{"compound": "Re₂O₄Cl₅", "space_group": "P1, no. 1", "method": "r²SCAN+rVV10", "remark": "doubtful", "hole effective mass (harmonic mean over directions) [m_0]": 5.484}
{"compound": "HgZn₅S₄Se₂", "space_group": "Cm, no. 8", "system": "+1% biaxial strain in the (001) plane", "method": "Stillinger-Weber (force field)", "strain energy [meV/atom]": 1.750, "mean in-plane stress σ∥ (positive = tensile) [GPa]": 1.263}
{"compound": "TiMoS₃Se", "space_group": "P3m1, no. 156", "system": "-0.5% uniaxial strain along [11-20]", "method": "PBE+D3(BJ)", "mean atomic volume [Å3/atom]": 18.3}
{"compound": "Ge₂SbGaTe₅", "space_group": "P3m1, no. 156", "system": "-1.5% biaxial strain in the (0001) plane", "method": "rev-vdW-DF2", "DOS within ~0.2 eV of EF [states/eV per atom]": 0.333, "strain energy [meV/atom]": 2.941, "mean in-plane stress σ∥ (positive = tensile) [GPa]": -1.086}
{"compound": "YAlO₃", "space_group": "P3m1, no. 156", "experiment": "YAlO3 (P63/mmc): volume = 12.34 Å³/atom (diffraction)", "method": "r²SCAN+rVV10", "mean atomic volume [Å3/atom]": 12.0}
{"compound": "CoCuAl₂", "space_group": "R3m, no. 160", "method": "PBEsol", "mean atomic volume [Å3/atom]": 13.0}
{"compound": "Ta₂TiVSi₄", "space_group": "P2/m, no. 10", "method": "PBEsol", "formation enthalpy [eV atom⁻¹]": -0.18}
{"compound": "SnSiO₄", "space_group": "R-3m, no. 166", "system": "at 8 GPa", "method": "SevenNet-0 (machine-learned potential)", "mean atomic volume [Å3/atom]": 21.3}
{"compound": "MgCdZn₂S₄", "space_group": "Cm, no. 8", "method": "MACE-MPA-0 (machine-learned potential)", "lowest optical-branch frequency at the BZ center (negative for an imaginary mode) [cm^-1]": 55.83}
{"compound": "B2 MgSc", "space_group": "Pm-3m, no. 221", "system": "-2% uniaxial strain along [110]", "method": "rVV10", "DOS within ~0.2 eV of EF [states/eV per atom]": 1.262, "mean magnitude of the group velocity on the Fermi surface [10⁵ m/s]": 2.930}
{"compound": "AlBN₂", "space_group": "Pmm2, no. 25", "method": "r²SCAN+rVV10", "mean atomic volume [Å3/atom]": 10.8}
{"compound": "Ga₂Se₃", "space_group": "P6₁22, no. 178", "system": "at 4.5 GPa", "experiment": "Ga2Se3 (α, sphalerite, F-43m) at ambient pressure: smallest direct gap = 2.1 eV", "method": "HSE06@PBE", "calculated minimum vertical band gap [eV]": 2.145}
{"compound": "HfSnSi₂O₈", "space_group": "I-4m2, no. 119", "method": "SevenNet-l3i5 (machine-learned potential)", "c44 [GPa]": 84.09}
{"compound": "CuBeN", "space_group": "P21/c", "method": "PBEsol", "calculated E_gap [eV]": 0.44}
{"compound": "Sn₃Bi₂", "space_group": "Pn-3m, no. 224", "system": "on the lattice of Cd3Bi2", "method": "PBE", "calculated E_gap [eV]": 0.00}
{"compound": "ZrSSe", "space_group": "P3m1, no. 156", "method": "PBE+D3(BJ)", "remark": "doubtful", "static k value": 45.0}
{"compound": "rutile-type SiO₂", "method": "rigid-ion Morse (force field)", "energy relative to anatase [meV/atom]": -12.84}
{"compound": "Ba₃SrNb₂O₉", "space_group": "P6₃/mmc, no. 194", "system": "at 4 GPa", "method": "WC", "electron effective mass m* [m_0]": 1.39}
{"compound": "Hf₂CSi", "space_group": "R-3m, no. 166", "system": "at 8 GPa", "method": "r2SCAN", "calculated E_gap [eV]": 0.00}
{"compound": "GeBi₂Sb₂S₇", "space_group": "P3m1, no. 156", "method": "HSE06@PBE", "calculated minimum vertical band gap [eV]": 0.892}
{"compound": "PtNi₃", "space_group": "C2/m, no. 12", "system": "spins ferromagnetic", "method": "r2SCAN", "remark": "doubtful: it includes the strain energy of another functional's geometry", "formation enthalpy [eV atom⁻¹]": -0.06}
{"compound": "GeSiCSn", "space_group": "P3m1, no. 156", "method": "AM05", "calculated E_gap [eV]": 0.00}
{"compound": "CdZnW₂O₈", "space_group": "P2, no. 3", "system": "+1.6% uniaxial strain along [001]", "method": "PBE", "lattice parameter a [Å]": 4.883, "b lattice parameter [Å]": 5.924, "unit-cell parameter c [Å]": 5.131, "volumetric mass density [g/cc]": 7.536, "⟨dNN⟩ [Å]": 1.909, "shortest W–X distance (X in the first shell) [Å]": 1.802}
{"compound": "scheelite-type ZrSiO₄", "experiment": "volume = 9.81 Å³/atom (diffraction)", "method": "PET-MAD-S 1.6+D3(BJ) (machine-learned potential)", "mean atomic volume [Å3/atom]": 9.8}